{"compound": "Al3CuHf2", "space_group": "R-3m", "method": "DFT (r2SCAN)", "volume [Å³/atom]": 16.4}
{"compound": "chalcopyrite CdSiAs2", "space_group": "I-42d", "method": "DFT-PBEsol", "volume [Å³/atom]": 23.6}
{"compound": "Ga2SSi", "space_group": "I-42d", "method": "r²SCAN+rVV10", "volume [Å³/atom]": 21.3}
{"compound": "Rh2InSn2", "space_group": "Pmmn", "system": "no spin", "method": "DFT (r2SCAN)", "volume [Å³/atom]": 19.4}
{"compound": "ordered Hg0.8Cd0.2S", "space_group": "P3m1", "method": "r²SCAN+rVV10", "volume [Å³/atom]": 25.5}
{"compound": "CuHf23N12", "space_group": "Pmm2", "system": "treated as non-magnetic", "method": "DFT (r2SCAN)", "volume [Å³/atom]": 15.2}
{"compound": "CdGa8Mg15N32P8", "space_group": "P1", "method": "r²SCANh", "volume [Å³/atom]": 11.0}
{"compound": "BaPdS2", "space_group": "Cmcm", "method": "DFT (r2SCAN)", "volume [Å³/atom]": 25.9}
{"compound": "Co2AlSn2", "space_group": "P-3m1", "method": "DFT (r2SCAN)", "volume [Å³/atom]": 15.8}
{"compound": "C2H6P2S6", "space_group": "P2_1/c", "method": "r²SCAN+rVV10", "volume [Å³/atom]": 15.7}
{"compound": "Ga2TiO5", "space_group": "Pnnm", "method": "DFT (r2SCAN)", "volume [Å³/atom]": 12.7}
{"compound": "Ag8Ge3Hg4NbS8Te8", "space_group": "C2", "method": "r²SCAN+rVV10", "volume [Å³/atom]": 26.8}
{"compound": "GeSe3Si", "space_group": "P2_1/c", "method": "optB86b-vdW", "volume [Å³/atom]": 25.4}
{"compound": "CaMg7O64Zn56", "space_group": "Cm", "method": "DFT (r2SCAN)", "volume [Å³/atom]": 11.9}
{"compound": "ScInGaAlO6", "space_group": "Pna21", "system": "no spin", "method": "DFT (r2SCAN)", "volume [Å³/atom]": 11.2}
{"compound": "Zr2Tc3Si4", "space_group": "C2/c", "method": "DFT (r2SCAN)", "volume [Å³/atom]": 15.1}
{"compound": "FeHf16O48Zn15", "space_group": "P1", "method": "DFT (r2SCAN)", "volume [Å³/atom]": 11.7}
{"compound": "Co24OS32", "space_group": "R-3m", "system": "no spin", "method": "DFT (r2SCAN)", "volume [Å³/atom]": 14.1}
{"compound": "Sc3IrO6", "space_group": "R-3", "method": "DFT (r2SCAN)", "volume [Å³/atom]": 11.7}
{"compound": "popovite (As2Cu5O10)", "method": "r²SCAN+U", "volume [Å³/atom]": 11.6}
{"compound": "Eu4O5Sr", "space_group": "I4/m", "method": "DFT (r2SCAN)", "volume [Å³/atom]": 16.3}
{"compound": "FSSc", "space_group": "Pmmn", "method": "optB86b-vdW", "volume [Å³/atom]": 18.5}
{"compound": "Ge2Se6Si", "space_group": "C2/c", "method": "r²SCAN+rVV10", "volume [Å³/atom]": 26.7}
{"compound": "wurtzite AlAs", "space_group": "P63mc", "experiment": "AlAs (F-43m): volume = 22.67 Å³/atom (diffraction)", "method": "r²SCAN+rVV10", "volume [Å³/atom]": 22.7}
{"compound": "europium dicarbide (EuC2)", "space_group": "I4/mmm", "experiment": "EuC2 (C2/c): volume = 18.70 Å³/atom (298 K, diffraction)", "method": "DFT (r2SCAN)", "volume [Å³/atom]": 16.7}
{"compound": "Nb2InC MAX phase", "space_group": "P63/mmc", "method": "DFT (r2SCAN)", "volume [Å³/atom]": 15.8}
{"compound": "RuTe2Th3", "space_group": "C2/m", "method": "r²SCAN+rVV10", "volume [Å³/atom]": 30.4}
{"compound": "CsKO3Sn2", "space_group": "R-3m", "method": "HSE06+D3", "volume [Å³/atom]": 22.9}
{"compound": "MgZnSnO4", "space_group": "Imma", "method": "hybrid DFT (HSE06)", "volume [Å³/atom]": 11.5}
{"compound": "Rh2NbAl", "space_group": "P4/mmm", "method": "DFT (r2SCAN)", "volume [Å³/atom]": 14.4}
{"compound": "Co4Ga3Zr", "space_group": "R-3m", "method": "DFT (r2SCAN)", "volume [Å³/atom]": 12.8}
{"compound": "HfN3RbTi", "space_group": "Cmcm", "method": "DFT (r2SCAN)", "volume [Å³/atom]": 14.3}